DFT results

Q: What does DFT (r2SCAN) give for Mg<sub>5</sub>PdGa [P4/mmm, no. 123]?
A: The density of electronic states g(E) within roughly 0.2 eV on either side of the Fermi level is 0.311 states/eV per atom.

Q: What does PBEsol+D3 give for thortveitite-type indium disilicate?
A: The mean atomic volume is 12.0 A^3/atom.
In the lab, In2Si2O7 (C2/m) shows a volume of 11.89 Å³/atom (300 K, diffraction).

Q: What does DFT (PBEsol) give for BaTiP<sub>2</sub>S<sub>8</sub> [P-3, no. 147] (biaxially strained by +4.5% in the (0001) plane, cell otherwise fixed) (remark: doubtful)?
A: The relative permittivity ε<sub>r</sub> (electronic contribution, averaged over directions) is 10.38 and the n<sub>∞</sub> (orientational average) is 3.221.

Task: estimate the DFT (PBEsol) result for Ba<sub>2</sub>Sr<sub>2</sub>Zn<sub>4</sub>Si<sub>3</sub>Ge [I4mm, no. 107] (remark: doubtful).
Answer: density of electronic states g(E) within roughly 0.4 eV on either side of the Fermi level 0.204 states/eV per atom